Simulation summary

Formula & Symmetry & Case & observed & Functional & Remark & Result \\
\hline
SrCuP (strontium copper phosphide) & P63/mmc & in the unit cell of BaCuP & - & PBEsol & - & lowest zone-center optical phonon frequency (negative if imaginary) 73.85 1/cm \\
TaGe (tantalum germanide) & P213 & - & - & r²SCAN & - & EPC constant λ 0.333; electron mean free path λ (300 K) 8.454 nm \\
BeCuP (beryllium copper phosphide) & P63mc & - & - & SevenNet-l3i5 (machine-learned potential) & - & formation enthalpy -0.12 eV atom⁻¹ \\
KTaO3 & Pm-3m & - & band gap = 3.6 eV (perovskite) & LDA & - & calculated E_gap 2.10 eV \\
Zr-Zn compound Zr2Zn & I4/mmm & - & - & r²SCAN & - & formation enthalpy -0.20 eV atom⁻¹ \\
Au3InSb2 (gold indium antimonide) & I4/mmm & shear strain of +3.6% between the [100] and [001] directions & - & PBEsol & - & calculated E_gap 0.00 eV \\
ordered Sr3Si0.5Ge0.5O & Imm2 & pressure: 1.5 GPa & - & rev-vdW-DF2 & doubtful: the cell isn't fully relaxed & mean atomic volume 25.2 Å³/atom \\
Ag2HgSnS3Se & Cm & -1% uniaxial strain parallel to [010] & - & r2SCAN+SOC & - & strain-induced change in total energy 0.337 meV/atom; uniaxial tensile stress (negative in compression) -0.427 GPa \\
MgGa2SnN4 (magnesium gallium tin nitride) & I-42m & - & - & PBEsol & - & calculated E_g^dir 1.202 eV \\
KScCdF6 (potassium scandium cadmium fluoride) & P312 & - & - & PBEsol & without LO-TO splitting & highest-frequency Γ mode without LO–TO splitting 473 1/cm \\
Sn3Ge3Se2Te4 & Cm & - & - & r2SCAN+rVV10 & doubtful: the cell's symmetry or starting geometry may have kept it from a lower structure & a 22.93 Å; cell parameter along the b axis 4.229 Å; c 7.350 Å; average nearest-neighbour interatomic distance 2.787 Å; conventional unit cell angle β 108.3 °; shortest bond length from Ge to its first coordination sphere 2.648 Å \\
Na3MnH6 (sodium manganese hydride) & R-3 & (11-20)-plane biaxial strain: -2.4% & - & LDA & - & largest atomic spin magnetic moment 2.338 μ_B \\
V-Ir compound VIr & Pmma & - & VIr (P4/mmm): volume = 13.79 Å³/atom (diffraction) & r²SCAN & - & mean atomic volume 13.7 Å³/atom \\
ScZrNiZn & P4mm & - & - & HSE06 & - & D(E) averaged from about 0.4 eV below to about 0.4 eV above E_F 0.530 states/eV per atom; maximum zone-centre vibrational frequency of the computational cell 254.3 1/cm \\
Al6NP5 & Pmm2 & - & - & PBEsol & - & bulk modulus 94 GPa \\
ordered In0.5Al0.5S & Cm & - & - & MS1 & - & effective mass of electrons 0.25 m_e \\
VPd2Ag & P4/mmm & - & - & PBEsol+DMFT & - & largest persistent d-electron local moment in the paramagnet 0.905 μ_B; max. d-shell μ_inst 2.155 μ_B; quasiparticle mass renormalization 1.619 \\
YSc4AlN6 & Pmmm & - & - & LAK & doubtful & effective mass of electrons 0.31 m_e \\
CsRbSbF5 & Amm2 & -1.6% biaxial strain in the (100) plane & - & PBEsol & - & mean atomic volume 20.0 Å³/atom \\
CsPbCO3F & P-6m2 & (0001)-plane biaxial strain: +1.5% & unstrained CsPbCO3F (P-6m2): volume = 18.35 Å³/atom (293 K, diffraction) & HSE06 & - & mean atomic volume 18.7 Å³/atom \\
Ni2P (dinickel phosphide) & Fm-3m & - & Ni2P (P-62m): volume = 11.17 Å³/atom (diffraction) & r²SCAN & - & mean atomic volume 11.7 Å³/atom \\
TiP2O6F2 & P-3m1 & - & - & r2SCAN+D3(BJ) & - & lowest zone-center optical phonon frequency (negative if imaginary) -54.82 1/cm \\
CuTaN2 (copper tantalum nitride) & R-3m & - & - & rSCAN & - & effective mass of electrons 0.34 m_e \\
ZrCu2Ge & P63/mmc & - & - & MS0 & doubtful: it includes the strain energy of another functional's geometry & formation enthalpy -0.42 eV atom⁻¹ \\
Sr-Mg-Cu-Cd compound SrMgCu2Cd2 & P-3m1 & - & - & HSE12s & - & lowest zone-center optical phonon frequency (negative if imaginary) 58.37 1/cm \\
HfVCS & P-6m2 & - & - & r²SCAN & - & D(E) averaged from about 0.2 eV below to about 0.2 eV above E_F 0.435 states/eV per atom \\
ZnGa2GeN4 & I-42m & - & ZnGa2GeN4 (alloy, P63mc): band gap = 3.02 eV & HSE06 & - & calculated E_gap 2.99 eV \\
Co-Pt-Pd compound CoPt2Pd2 & I4mm & in the unit cell of CoPt2Ni2 & - & r²SCAN & - & total magnetic moment per atom 0.63 μ_B/atom \\
tetragonal PbTiO3 & P4mm & +3% shear strain between [110] and [001] & - & HSE06 & - & calculated E_g^dir 3.962 eV; strain-induced change in total energy 1.678 meV/atom; shear stress 1.324 GPa \\
HgSiF6 (mercuric silicofluoride) & R-3 & - & - & PET-MAD-S 1.6 (machine-learned potential) & - & C44 20.37 GPa; Poisson's ratio (Voigt–Reuss–Hill average) 0.321; longitudinal sound speed in the polycrystalline material 2.880 km/s; speed of sound (shear waves, polycrystal) 1.479 km/s; Debye temperature from elastic wave velocities 212.4 K \\
GeSi6C & P3m1 & - & - & GFN1-xTB (tight binding) & - & calculated E_gap 0.21 eV \\
La2ZrTaGe2 (lanthanum zirconium tantalum germanide) & Immm & in the unit cell of La2HfZrGe2 & - & PBEsol & - & D(E) averaged from about 0.2 eV below to about 0.2 eV above E_F 1.268 states/eV per atom \\